Calculated properties

At the r²SCAN level, Lu₂S₃ (No. 62) shows a unit-cell edge length a of 10.41 Å, a b-axis length of 3.771 Å, a length of lattice vector c of 10.38 Å, a calculated density of 7.270 g cm⁻³, a mean distance to the closest neighbouring atom of 2.715 Å and a shortest S–neighbor distance in the first coordination shell of 2.686 Å. When Lu2S3 (corundum, R-3c) is measured, the density is 6.26 g/cm³. According to PET-OMat-S (machine-learned potential), Pd₇PbSb₂ (No. 69) has a lowest optical-branch frequency at the BZ center (negative for an imaginary mode) of 54.87 cm-1. At the GGA-PBEsol level, Pt₃Ag₂Cu₂ (No. 107) shows an average DOS within approximately ±0.2 eV of the Fermi level of 0.669 states/eV per atom. According to r²SCAN, UCoAl (No. 189) (+2.25% biaxial strain parallel to (0001), zero out-of-plane strain) (remark: doubtful) has an average DOS within approximately ±0.2 eV of the Fermi level of 0.780 states/eV per atom and a spin polarization near the Fermi level of 10.17 %. According to HSE, thortveitite-type Lu₂Si₂O₇ ([001], [010] shear strain component = +3.38%) has an average electron effective mass of 0.47 m_0. At the GGA-PBEsol level, MgCdZn2O4 (I-42m) shows a unit-cell edge length a of 4.705 Å, a length of lattice vector c of 9.232 Å, a calculated density of 5.387 g cm⁻³ and a mean distance to the closest neighbouring atom of 1.996 Å. At the HSE level, PuGe₂ (No. 191) (remark: not the ground state; doubtful: the cell isn't fully relaxed; without LO-TO splitting) shows a highest Γ-point phonon frequency of 186 cm-1. At the BEEF-vdW level, Hg₂MgTe₃ (No. 164) (remark: without LO-TO splitting) shows a highest Γ-point phonon frequency of 173 cm-1. According to SevenNet-0 (machine-learned potential), Lu₂SSe₂ (No. 71) (uniaxial strain ε = +1% along [001]) has an E(ε) − E(0) of 0.344 meV/atom and a longitudinal stress in uniaxial tension (+) or compression (−) of 0.396 GPa. At the HSE level, Cs₂SiH₆ (No. 225) (uniaxial strain ε = +1% along [001]) shows a theoretical direct gap E_g,dir of 3.760 eV, an E(ε) − E(0) of 0.083 meV/atom and a longitudinal stress in uniaxial tension (+) or compression (−) of 0.205 GPa. According to HSE, Fr2AgCl6 (Fm-3m) (at 6 GPa) has an average DOS within approximately ±0.2 eV of the Fermi level of 0.250 states/eV per atom. At the r²SCAN level, CuC₂N₃ (No. 63) (remark: doubtful: it includes the strain energy of another functional's geometry) shows a heat of formation of 0.31 eV/atom. At the GGA-PBEsol level, V₂NbCo₃ (No. 123) shows an average DOS within approximately ±0.2 eV of the Fermi level of 0.991 states/eV per atom, a spin polarization near the Fermi level of 39.57 %, a G_VRH of 71.11 GPa, a Young's modulus (Voigt–Reuss–Hill average) of 193.0 GPa, an elastic modulus C11 of 292.1 GPa and an elastic modulus C12 of 157.0 GPa. According to PET-OMat-S (machine-learned potential), MnPd2Ni6 (C2/m) has a lowest optical-branch frequency at the BZ center (negative for an imaginary mode) of 129.4 cm-1. According to rev-vdW-DF2, WCl₆ (No. 148) has an average volume per atom of 25.0 Å3/atom. Experiment gives WCl6 (R-3) a volume of 25.50 Å³/atom (diffraction). At the r²SCAN level, SnCdTeSe (No. 123) shows an average volume per atom of 27.7 Å3/atom.